We ran DFT (r2SCAN) on Hf5ZrRu4 (space group P4/mmm) and found that its volume is 18 Å³ per atom.
We ran DFT (r2SCAN) on monoclinic La₃Co₂Ge₄ (space group C2/m) and found that its volume is 22 Å³ per atom.
Measurements on Y2SiO4(CO3) (P-1) find a volume of 11.28 Å³/atom (diffraction). We ran DFT (r2SCAN) on Y2SiO4(CO3) (space group P-1) and found that its volume is 11 Å³ per atom.
We ran r²SCAN+rVV10 on monoclinic NiMnSe₄ (space group P2/m) and found that its volume is 20 Å³ per atom.
When monoclinic Mg₃PtBi (space group P2₁/m) is calculated with DFT (r2SCAN), the volume is 23 Å³ per atom.
When tetragonal Ru₃RhAl₄ (space group I4/mmm) is calculated with DFT (r2SCAN), the volume is 13 Å³ per atom.
We ran DFT (r2SCAN) on rhombohedral Tl₂MgHfO₆ (space group R3) and found that its volume is 13 Å³ per atom.
When orthorhombic CsPtUSe₃ (space group Cmcm) is calculated with r²SCAN+rVV10, the volume is 28 Å³ per atom.